DFT results

We ran PBEsol on Sr2TiSnO6 in I4/m (on the lattice of Sr2HfSnO6) and found that its mean distance to the nearest neighbour is 2.137 Å and its mean distance from the Ti site to its 6 nearest neighbours is 1.993 Å.

We ran PBE on CuBeP in P4/nmm and found that its energy of formation is -0.05 eV per atom.

When HfNb3O8 in Immm is calculated with PBE, the density of states within about 0.4 eV of the Fermi level is 0.488 states/eV per atom.

We ran PBEsol on HfZr2Ti2N5 in R3m (+2.4% biaxial strain in the (0001) plane, other dimensions held) and found that its density of states within about 0.2 eV of the Fermi level is 0.375 states/eV per atom, its energy relative to the unstrained cell is 23.31 meV/atom and its mean in-plane stress, positive in tension is 13.71 GPa.

When rutile niobium dioxide is calculated with WC, the density of states within about 0.2 eV of the Fermi level is 0.490 states/eV per atom.

In the lab, unstrained LaNbO4 (monoclinic fergusonite, C2/c) shows a band gap of 4.35 eV (powder, UV-vis diffuse reflectance). We ran PBE on LaNbO4 (lanthanum niobate) in P-4m2 (on the lattice of LuNbO4) and found that its calculated band gap is 0.99 eV.

When HgZnSSe in R3m is calculated with HSE06@PBE, the calculated band gap is 1.05 eV.

We ran PBE on Sn2GeSeTe2 in P3m1 and found that its lowest optical phonon at the zone centre (negative if imaginary) is 48.67 cm⁻¹.